When Sc2PbS4 (Pnma) is measured, the volume is 21.40 Å³/atom (diffraction). Within PET-MAD-S 1.6 (machine-learned potential), Sc2PbS4 in Pnma is found to have a volume of 21.7 Å³ per atom.
Within DFT (PBEsol), MgZnSSe in P3m1, no. 156 (-0.8% strain applied along the [0001] axis) is found to have a mean transverse strain of 0.237 %.
Au₃InSb in P2/m, no. 10 was studied in PBE+D3, where its density of states within about 0.2 eV of the Fermi level equals 0.351 states/eV per atom.
ZrMo₂N₃ in P6₃22, no. 182 ((11-20) plane strained biaxially by -1.2%) was studied in r2SCAN meta-GGA, where its density of states within about 0.4 eV of the Fermi level equals 0.392 states/eV per atom.